formula & space group & system & observed & method & remark & result \\
\hline
NbO & Pm-3m & at 10 GPa & - & r2SCAN meta-GGA & - & electron-phonon coupling constant λ 0.492; electrons' mean free path at 300 K 9.160 nm \\
HfY2As3 & P-3m1 & - & - & PET-OMAD-S (machine-learned potential) & - & lowest optical phonon at the zone centre (negative if imaginary) 93.20 cm⁻¹ \\
LiH2PO3S & Cm & - & - & HSE06 hybrid DFT & - & formation energy -1.5 eV per atom \\
MgSrO2 & P4/nmm & - & - & r2SCAN-L & - & electron effective mass 0.57 electron masses \\
Zn2HgBeS4 & R3m & - & - & r2SCAN+rVV10+SOC & - & volume 19 Å³ per atom \\
Rb2AgBi & Cmcm & - & - & PET-OMat-S (machine-learned potential) & - & shear modulus (Hill average) 6.09 GPa; Young's modulus (Hill average) 15.70 GPa; Poisson's ratio (Hill average) 0.289; longitudinal speed of sound in a polycrystal 2.055 km/s; transverse speed of sound in a polycrystal 1.120 km/s; elastic Debye temperature 107.3 K \\
zinc-blende CdS & - & - & band gap 2.42 eV (sphalerite, 298 K) & evGW@r2SCAN & - & computed band gap 2.5 eV \\
NaClF & I4/mmm & - & - & BLYP & - & formation energy -1.8 eV per atom \\
AlNb & P4/nmm & - & - & r2SCAN meta-GGA & - & resistivity times mean free path, ρλ (in the basal plane) 9.358 10⁻¹⁶ Ω m²; resistivity times mean free path, ρλ (along c) 12.66 10⁻¹⁶ Ω m² \\
TaSi & P2_13 & - & - & r2SCAN meta-GGA & - & lattice constant a 5.019 Å; density 10.98 g/cm³; mean distance to the nearest neighbour 2.544 Å \\
Zn2CdSTe2 & I-4m2 & +3% axial strain in the [001] direction & - & DD-PBE0 & - & computed band gap 1.5 eV \\
CS2 & R-3c & at 4 GPa & - & r2SCAN+D3(BJ) & - & lowest optical phonon at the zone centre (negative if imaginary) 28.94 cm⁻¹ \\
Ga2SrO4 & Fd-3m & - & - & r2SCAN+D4 & - & formation energy -2.3 eV per atom \\
MoOBr2I2 & C2/m & - & - & DFT-LDA & without LO-TO splitting & highest zone-center phonon 581 cm⁻¹ \\
YSeF & P6_3/mmc & - & - & QSGW & - & computed smallest direct gap 3.513 eV \\
MgTe & P4_2/mnm & at 0.5 GPa & MgTe (P63mc) at ambient pressure: volume 33.00 Å³/atom (diffraction) & GGA-PBEsol & - & volume 34 Å³ per atom \\